DFT results

Within LDA, monoclinic Cd<sub>2</sub>Mn<sub>3</sub>O<sub>8</sub> (C2/m) ((010) in-plane biaxial strain of -3%) (remark: doubtful) is found to have an E(ε) − E(0) of 19.54 meV/atom. Within r²SCAN, In2PSb (P3m1) (P3m1 order with 12% unlike pairs) is found to have a formation enthalpy of -0.24 eV/atom. cubic rubidium silver bismuth chloride (Fm-3m) was studied in r²SCAN, where its crystal density equals 3.765 g/cc, its average distance from each atom to its closest neighbor equals 2.897 Å, its a equals 10.73 Å and its average Bi-site bond length (6 nearest neighbors) equals 2.697 Å. Ti6GaPb (P-6m2) (+1% uniaxial strain along [11-20]) was studied in GGA-PBE, where its cell parameter along the c axis equals 4.735 Å, its crystal density equals 6.645 g/cc, its average distance from each atom to its closest neighbor equals 2.879 Å, its shortest Pb–neighbor distance in the first coordination shell equals 2.910 Å, its longest Pb bond length in the first coordination shell equals 2.957 Å and its average lateral strain equals -0.417 %. Within GGA-PBEsol, orthorhombic AgAu<sub>2</sub>Sn (Pmm2) (+3.6% [010] uniaxial strain, lateral dimensions fixed) (remark: doubtful: the k-mesh, or the interpolation on it, may be too coarse) is found to have an E(ε) − E(0) of 9.838 meV/atom and a tension-positive uniaxial stress of 4.253 GPa. B20 manganese monosilicide (P2<sub>1</sub>3) was studied in WC, where its net spin moment equals 0.42 μB/atom. In the lab, it shows a saturation moment per atom of 0.2 μB (below Curie temperature). Within PET-OMat-S (machine-learned potential), monoclinic Ni<sub>3</sub>Sn<sub>4</sub> (C2/m) is found to have a formation enthalpy of -0.23 eV/atom. Experiment gives Ni3Sn4 (C2/m) a formation enthalpy of -168 kJ/mol (solution calorimetry in liquid tin). Within GGA-PBE, trigonal GaAlNP (P3m1) ([0001] axis strained uniaxially by +3%) is found to have a V/N of 16.0 A^3/atom. monoclinic PtCoSi<sub>2</sub> (P2<sub>1</sub>/m) was studied in SevenNet-l3i5 (machine-learned potential), where its formation enthalpy equals -0.63 eV/atom. rhombohedral PtCu<sub>6</sub> (R-3m) ((0001) in-plane biaxial strain of -1%) was studied in GFN1-xTB (tight binding), where its E(ε) − E(0) equals 1.076 meV/atom and its average in-plane stress (tensile positive) equals -1.227 GPa. MnO2 (P42nm) (+0.5% uniaxial strain along [110]) was studied in r²SCAN, where its a equals 4.400 Å, its cell parameter along the c axis equals 2.853 Å, its crystal density equals 5.227 g/cc, its average distance from each atom to its closest neighbor equals 1.862 Å, its shortest Mn–neighbor distance in the first coordination shell equals 1.860 Å and its longest Mn bond length in the first coordination shell equals 1.903 Å. When unstrained MnO2 (pyrolusite (beta, rutile type), P42/mnm) is measured, the density is 5 g/cm³ (approximate value). tetragonal antimony (I4<sub>1</sub>/amd) was studied in r²SCAN, where its V/N equals 29.1 A^3/atom. As measured, Sb (R-3m) has a volume of 30.20 Å³/atom (diffraction). orthorhombic YAl<sub>2</sub>N<sub>3</sub> (Cmc2<sub>1</sub>) ([010] axis strained uniaxially by -1%) was studied in GGA-PBE, where its electron effective mass equals 0.61 m_e. trigonal GeTi<sub>3</sub>O<sub>8</sub> (P312) was studied in GGA-PBEsol (remark: doubtful), where its reciprocal of the direction-averaged inverse hole effective mass equals 1.716 m_e. tetragonal SnBrCl (P4/nmm) was studied in WC, where its calculated band-gap energy equals 2.34 eV. Within GGA-PBE, tetragonal Ba<sub>2</sub>ZrTiO<sub>6</sub> (P4mm) (remark: doubtful: it includes the strain energy of another functional's geometry) is found to have a formation enthalpy of -3.15 eV/atom.